DFT results

| Compound | Space group | Case | Method | Remark | V/N [Å3/atom] | measured |
|---|---|---|---|---|---|---|
| InRhNbLi | F4̄3m | - | PBEsol | - | 15.4 | - |
| NaSbO₃ | Cmcm | [010] axis strained uniaxially by -2% | PBEsol | - | 11.4 | unstrained NaSbO3 (R-3): volume = 12.92 Å³/atom (diffraction) |
| VZr₂Hf₃N₆ | P3m1 | - | HSE06 | - | 11.2 | - |
| VIn₃O₇ | R3m | biaxial ε_∥ = +2%, (0001) plane | PBEsol | - | 15.0 | - |
| CrMo₄Si₃ | I4/mcm | biaxial ε_∥ = -0.5%, (100) plane | r2SCAN | - | 13.6 | - |
| monoclinic BiBaO₃ | C2/m | [001] axis strained uniaxially by -3% | PET-OMat-S (machine-learned potential) | - | 17.1 | unstrained BiBaO3 (C2/m): volume = 16.51 Å³/atom (diffraction) |
| CS₂ | Pa3̄ | - | LDA | - | 13.7 | - |
| Cu₃La₃Sb₄ | I4̄3d | - | PBEsol | - | 23.1 | - |
| SnCd₂PbS₄ | Pmmm | - | LDA | - | 21.6 | - |
| Mn₂PbCl₆ | P3̄1m | [0001] axis strained uniaxially by +2% | PET-OMat-S (machine-learned potential) | - | 26.5 | - |
| Mn₄NbTi₃ | Pmmm | - | MACE-MPA-0 (machine-learned potential) | - | 13.6 | - |
| Hf₁₂Te₃S | P1 | biaxial ε_∥ = +1.2%, (001) plane | PBEsol | - | 21.0 | - |
| In4Te2SeS | R3m | - | rev-vdW-DF2 | - | 32.6 | - |
| MoP₂ | Cmc2₁ | - | PET-OMAD-S (machine-learned potential) | - | 14.3 | - |
| Mg14Si5O24 | Pbam | -1% biaxial strain in the (001) plane | AM05 | - | 9.8 | unstrained Mg14Si5O24 (Pbam): volume = 9.72 Å³/atom (diffraction) |
| TiAlLaO₅ | C2/c | - | HSE06 | - | 12.5 | - |
| Co₃U₂Si | P6₃/mmc | - | PBEsol | - | 13.6 | - |
| V4Mn5 | I4/mmm | - | PBEsol | - | 11.3 | - |
| GeSiC₂ | R3m | - | r2SCAN+rVV10 | - | 11.6 | - |
| ZnSe | P63mc | - | PBEsol | - | 22.4 | ZnSe (F-43m): volume = 22.55 Å³/atom (diffraction) |
| Mn8Ga | I4/mmm | - | r2SCAN | doubtful: a missing or small moment may come from starting with too little spin, or none | 10.9 | - |
| Al₂In₃BP₆ | P3m1 | at 1.5 GPa | MACE-MPA-0 (machine-learned potential) | - | 21.7 | - |
| Zn₄HgS₃Se₂ | I4̄m2 | - | PBEsol | - | 21.6 | - |
| Ge₇C | P4̄3m | biaxial ε_∥ = +0.8%, (111) plane | PBEsol | - | 20.1 | - |